Simulation summary

* GdOAt (P4/nmm): r²SCAN+rVV10 in-plane (ab) electron effective mass 6.7 m_e, electron effective mass along [001] 19 m_e
* La6PtTe5 (C2/m): HSE06 calculated E_gap with SO coupling 0.00 eV
* SrNi2Cu (R-3m, No. 166): r²SCAN modulus of rigidity 33.4 GPa, Young modulus 87.3 GPa, Poisson coefficient 0.31, theoretical density 6.00 g/cc, bulk modulus under hydrostatic loading 71.5 GPa, elastic anisotropy index Aᵁ 5.4
* YAg3F7 (Cm, No. 8): r²SCAN occupation n_4d per Ag atom 9.7, normalized first moment of the occupied Ag 4d projected density of states about EF -1.65 eV, occupation n_4d per Y atom 1.0, normalized first moment of the occupied Y 4d projected density of states about EF -4.58 eV, occupation n_2p per F atom 5.6, normalized first moment of the occupied F 2p projected density of states about EF -3.93 eV
* SiH2Br6 (C2/c, No. 15): r²SCAN+rVV10 density-of-states mass of conduction electrons 0.91 m_e, effective density of states for electrons at T = 300 K 2.2e+19 per cm³, energy offset of the second conduction band from the first 0.32 eV, hole effective mass mp* 5.4 m_e, valence-band density-of-states effective mass 8.6 m_e, effective density of states in the valence band at 300 K 6.3e+20 per cm³
* TaNbW4Mo2 (P-4m2, No. 115): r²SCAN volume-normalised absorption cross-section of a small spherical particle in water over 400–700 nm 11 μm²/μm³, volume-normalised absorption cross-section of a small spherical particle in water over 700–1350 nm 4.0 μm²/μm³
* Ca4CuZn (P4/mmm): r²SCAN occupation n_3d per Cu atom 9.9, normalized first moment of the occupied Cu 3d projected density of states about EF -2.79 eV, occupation n_3d per Zn atom 10, normalized first moment of the occupied Zn 3d projected density of states about EF -7.16 eV
* Fe4Co3 (R3m): r²SCAN + SOC magnetic anisotropy energy density -0.069 MJ/m³, anisotropy energy E_ani -0.0049 meV per magnetic atom, spin-only magnetisation 2.43 T
* SnSe (I4/m, No. 87): r²SCAN+rVV10 hole effective mass mh* in the (001) plane 0.37 m_e, hole effective mass along c 3.5 m_e; vs measured: SnSe (orthorhombic Pnma (low-temperature phase)): hole mass 0.13 m_e (single crystal, along c, 20 K, ARPES); SnSe (orthorhombic, distorted NaCl, Pnma): hole mass 0.15 m_e
* Ba3Fe3NbSi2O14 (P321): r²SCAN+U dE_g/dP -3.4 meV/GPa, calculated volume deformation potential of the band gap aV 0.30 eV, calculated derivative of the smallest direct gap with respect to ln V 0.20 eV, normalized volume derivative of the magnetic moment, (V/M)(dM/dV) 0.07, bulk modulus under hydrostatic loading 90.4 GPa
* FeNiIr2 (I4/mmm, No. 139): r²SCAN reflectance at 450 nm 72 %, reflectance at 550 nm 73 %, reflectance at 633 nm 73 %, reflectance at 650 nm 73 %
* V2IrPt5 (Amm2): r²SCAN occupation n_3d per V atom 3.8, normalized first moment of the occupied V 3d projected density of states about EF -2.48 eV, occupation n_5d per Ir atom 7.9, normalized first moment of the occupied Ir 5d projected density of states about EF -3.42 eV, occupation n_5d per Pt atom 8.9, normalized first moment of the occupied Pt 5d projected density of states about EF -4.06 eV
* La8PtAu2 (C2/m, No. 12): r²SCAN real part of the relative permittivity at 633 nm -12, imaginary part of the dielectric constant at a wavelength of 633 nm 23
* SrB2S3O13 (Pnma, No. 62): r²SCAN occupation n_2p per B atom 1.1, normalized first moment of the occupied B 2p projected density of states about the VBM -7.05 eV, occupation n_3p per S atom 1.3, normalized first moment of the occupied S 3p projected density of states about the VBM -6.46 eV, occupation n_2p per O atom 4.9, normalized first moment of the occupied O 2p projected density of states about the VBM -3.05 eV
* C3H10Br3NSn (P21): r²SCAN+rVV10 electron effective mass at 16° from the c axis 0.69 m_e, electron effective mass at 16° from the normal to the bc plane 0.96 m_e, me* along b 0.97 m_e
* Ba3AsP2 (P-62m): r²SCAN+rVV10 modulus of rigidity 17.7 GPa, Young modulus 46.4 GPa, Poisson coefficient 0.31, theoretical density 4.46 g/cc, bulk modulus under hydrostatic loading 39.8 GPa, elastic anisotropy index Aᵁ 0.13
* Au2Ga (P21/m, No. 11): r²SCAN electronic DOS at the Fermi energy 0.31 per eV per atom
* ordered YIn0.5Al0.5 (Amm2, No. 38): r²SCAN mean atoms-in-molecules (AIM) charge on Y 1.54 e, mean atoms-in-molecules (AIM) charge on In -2.00 e, mean atoms-in-molecules (AIM) charge on Al -1.09 e
* CaMg4Ag2 (P42/mnm, No. 136): r²SCAN unscreened free-carrier plasma energy ħω_p 5.49 eV, minimum Drude plasma frequency over polarization directions 5.23 eV, lowest volume plasmon energy Ep 9.41 eV, localized surface plasmon resonance quality factor −ε1/ε2 at 633 nm 1.3, percentage of solar radiation absorbed by an opaque slab 21 %, visible transmittance T_vis at a film thickness of 10 nm 29 %
* ZnO (I4cm, No. 108): r²SCAN minimum zinc–oxygen bond distance d_min 1.90 angstrom
* BaCuP (I41md): r²SCAN + SOC valence-band spin splitting 6 meV, CB spin splitting 0.00 meV
* In2Ga9Sn (P4/mmm, No. 123): r²SCAN L* (CIELAB colour) 96, a* (CIELAB colour) 0.00, CIELAB b* 0.00, CIELAB chroma C* 0.00
* SrSc2O4 (Fd-3m, No. 227): r²SCAN shifted to the HSE06 gap refractive index n (λ → ∞) 1.89, ε∞ 3.58, n(589 nm) 1.93, Abbe no. 39, photon energy at which the direct absorption coefficient reaches 1 μm⁻¹ 5.80 eV, calculated excess of the optical onset over the energy gap 0.49 eV
* RbTl(BH4)2 (R-3m, No. 166): r²SCAN occupation n_2p per B atom 2.8, normalized first moment of the occupied B 2p projected density of states about the VBM -1.30 eV, occupation n_1s per H atom 1.0, normalized first moment of the occupied H 1s projected density of states about the VBM -2.53 eV
* Zr5GeSb2 (I4/mcm): r²SCAN L* (CIELAB colour) 73, a* (CIELAB colour) 5, CIELAB b* 3, CIELAB chroma C* 5
* NaLaCd2O4 (I4/mmm, No. 139): r²SCAN in-plane (ab) electron effective mass 0.22 m_e, electron effective mass along [001] 0.20 m_e
* BaSm2ZnO5 (Pnma, No. 62): r²SCAN me* along b 0.79 m_e, electron effective mass along [001] 0.97 m_e, conduction-band effective mass along a 3.5 m_e
* K3AgNp2O9 (P-3m1, No. 164): r²SCAN E_form -2.27 eV atom⁻¹
* La6AgSe5 (C2/m, No. 12): r²SCAN+rVV10 mean atomic volume 28.5 Å^3/atom
* Rb2Hg2Te2Se (C2/m, No. 12): r²SCAN+rVV10 density-of-states mass of conduction electrons 0.66 m_e, effective density of states for electrons at T = 300 K 1.3e+19 per cm³, energy offset of the second conduction band from the first 1.54 eV, hole effective mass mp* 0.78 m_e, valence-band density-of-states effective mass 1.7 m_e, effective density of states in the valence band at 300 K 5.4e+19 per cm³
* Nb3Ru3Ir2 (Pmmm, No. 47): r²SCAN E_form -0.41 eV atom⁻¹
* ScHfCu2Al4 (Amm2, No. 38): r²SCAN unscreened free-carrier plasma energy ħω_p 3.38 eV, minimum Drude plasma frequency over polarization directions 3.01 eV, lowest volume plasmon energy Ep 15.61 eV, percentage of solar radiation absorbed by an opaque slab 44 %, visible transmittance T_vis at a film thickness of 10 nm 22 %, spectral width of the indefinite-permittivity range 0.00 eV